DFT results

When MoTe6O6F30 (P-1) is calculated with G0W0 with spin-orbit coupling, the computed band gap Eg is 5.38 eV.

We ran r²SCAN on Rb3FeS3 (Cmce) and found that its shear modulus of elasticity is 8 GPa and its elastic modulus (E) is 21 GPa.

We ran r²SCAN on an interstitial oxygen atom (O_i) in Ca2Pt6Ge (C2/m) and found that its Eb of one added O atom is 0.81 eV, its relaxation volume Ω_rel of an interstitial oxygen atom is 9.4 Å3 and its change in total magnetic moment of the cell on adding one O atom is 0.00 Bohr magnetons.

We ran r2SCAN+rVV10 on an interstitial oxygen atom (O_i) in Ge13Sb13Te32 (P1) and found that its Eb of one added O atom is 1.91 eV, its relaxation volume Ω_rel of an interstitial oxygen atom is 29.3 Å3 and its change in total magnetic moment of the cell on adding one O atom is 0.00 Bohr magnetons.

When a neutral thallium-site vacancy (V_Tl) in K3TlPr4Te8 (R-3m) (Tl-rich growth conditions) is calculated with r2SCAN+rVV10, the E_form is 1.60 eV.

We ran r²SCAN on ordered CdTe0.8S0.2 (R3m) and found that its V/N is 33.1 Å³/atom.

We ran a Pourbaix diagram (r2SCAN, with tabulated energies of ions and oxides) on Ta3B2 (P4/mbm) (pH: 7) and found that its thermodynamic driving force for aqueous decomposition at pH 7 and a potential of 1.23 V is 7.89 eV per atom, its dissolved plus gaseous atom fraction on an O- and H-free basis (pH = 7, E = 1.23 V) is 40 % and its volume of O-bearing solid corrosion products normalized to the volume of material consumed (pH 7, 1.23 V) is 2.0.

We ran r2SCAN+rVV10 on NaSrTa2O6 (Cmmm) and found that its magnetic moment is 0.00 μB/atom.

We ran r²SCAN on ordered AgInTe0.5S1.5 (C2) and found that its calculated density is 5.22 g/cc, its decomposition energy (negative if stable) is 20 meV/atom and its atomisation energy per atom is 3.21 eV per atom.

When Mn11Sn8 (Pnma) is calculated with r²SCAN, the computed band gap Eg is 0.00 eV.

We ran r2SCAN+rVV10 on Ac2MnO5 (Pnma) and found that its crystal elongation from the Wulff construction is 1.25, its equilibrium morphology flatness is 1.23, its area fraction of the dominant facet family in the Wulff shape is 27 %, its mean surface energy of the equilibrium morphology is 1.306 J/m^2, its formation energy at a particle size of 5 nm is -3.066 eV per atom and its sphericity of the equilibrium crystal shape is 0.93.

When Na2SO3 (P-3) is measured, the formation enthalpy is -1101.8 kJ/mol. We ran r²SCAN on sodium sulphite (P-3) (spin-restricted) and found that its formation enthalpy is -1.81 eV per atom.

We ran HSE on lithium vanadium fluorophosphate (P-1) (remark: the magnetic order is undecided) and found that its magnetic moment is 0.25 μB/atom.

When an interstitial fluorine atom (F_i) in TaPd5Au2 (I4/mmm) is calculated with r²SCAN, the Eb of one added F atom is 0.48 eV, the relaxation volume Ω_rel of an interstitial fluorine atom is 17.0 Å3 and the change in total magnetic moment of the cell on adding one F atom is 0.00 Bohr magnetons.

When Sr3Ge2B6O16 (P-1) is calculated with HSE, the computed minimum direct band gap is 6.74 eV.

We ran GGA-PBEsol on Y3Zr2Sb3 (P6_3/mcm) and found that its V/N is 24.3 Å³/atom.

We ran HSE on Cd2ZnTe2Se (Imm2) and found that its computed minimum direct band gap is 1.39 eV, its computed fundamental gap including spin–orbit effects is 1.18 eV, its calculated density is 5.59 g/cc and its decomposition energy (negative if stable) is 46 meV/atom.

When ScPtSi2 (Pnma) is calculated with r²SCAN, the formation enthalpy is -0.90 eV per atom.

When gallium monoxide (Imm2) is calculated with r2SCAN+rVV10, the magnetic moment is 0.00 μB/atom.

When YTa3N6 (P2_1/m) is calculated with GGA-PBEsol, the shear modulus of elasticity is 119 GPa and the elastic modulus (E) is 309 GPa.

We ran HSE on CdAsP (Pna2_1) and found that its computed minimum direct band gap is 1.94 eV.

We ran r²SCAN on BaMnCuAs2 (P4/nmm) and found that its maximum on-site magnetic moment is 3.92 Bohr magnetons, its saturation magnetization is 0.00 T, its magnitude of the spin polarisation of the Fermi-level density of states is 0.00 % and its energy of the lowest non-ferromagnetic order relative to the ferromagnetic state is -394 meV per magnetic atom.

We ran the study of a defect (r2SCAN+rVV10, against HSE06's band edges) on interstitial Zn in As4S3 (Pnma) and found that its energy of formation of the defect with the Fermi energy at the gap centre, in the growth limit that favours it is 2.32 eV and its midgap interstitial formation energy E_form relative to the elemental phase is 0.70 eV.

When Co7ZnSi16 (Fm-3m) is calculated with r²SCAN, the shear modulus of elasticity is 84 GPa and the elastic modulus (E) is 219 GPa.

When Zr5MoZn4 (P4/mmm) is calculated with r²SCAN, the formation enthalpy is -0.27 eV per atom.

When the (331) surface plane of Ti6Fe7Al16 (Fm-3m) is calculated with r²SCAN, the E_surf is 1.96 J/m^2.

We ran GGA-PBEsol on ZrCo2 (Fd-3m) and found that its mean surface energy of the equilibrium morphology is 2.659 J/m^2, its equilibrium morphology flatness is 1, its crystal elongation from the Wulff construction is 1, its sphericity of the equilibrium crystal shape is 0.99 and its formation energy at a particle size of 5 nm is -0.102 eV per atom.

Measurements on NaNbO3 (Pbcm) find a band gap of 3.26 eV. We ran DD-r2SCANH with spin-orbit coupling on NaNbO3 (R3c) and found that its computed band gap Eg is 4.99 eV.

We ran r²SCAN on Sc2Co (I4/mcm) and found that its magnetic moment is 0.00 μB/atom.

We ran a learned potential, on slabs that it relaxed and DFT didn't on Sr3CaIr2O9 (P2_1/c) (face: (1 0 0)) and found that its average surface energy of the equilibrium crystal shape from slabs relaxed with a machine-learned potential rather than DFT is 1.35 J/m^2, its surface area share of the dominant form in the equilibrium morphology (slabs relaxed by ML potential, not DFT) is 23 %, its flatness of the Wulff construction from slabs optimized with a machine-learned interatomic potential and not with DFT is 1.067, its equilibrium crystal shape (ECS) elongation from MLFF-relaxed slabs without DFT relaxation is 1.05, its equilibrium morphology sphericity (slabs optimised by ML potential, not by DFT) is 0.96 and its area fraction of {100} facets in the Wulff shape (MLIP-relaxed slabs, no DFT relaxation) is 2 %.

We ran r2SCAN, against HSE06's band edges on indium on the bismuth site (In_Bi) in Bi2Mg4O9 (P-3c1) and found that its donor ionization energy is 1.85 eV, its energy of the defect's acceptor level (E_VBM = 0) is 1.50 eV and its depth of the deepest CTL from the closest band edge is 1.34 eV.

When the (100) surface of Mn3Fe3Ga2 (P-4m2) is calculated with r²SCAN, the E_surf is 1.84 J/m^2.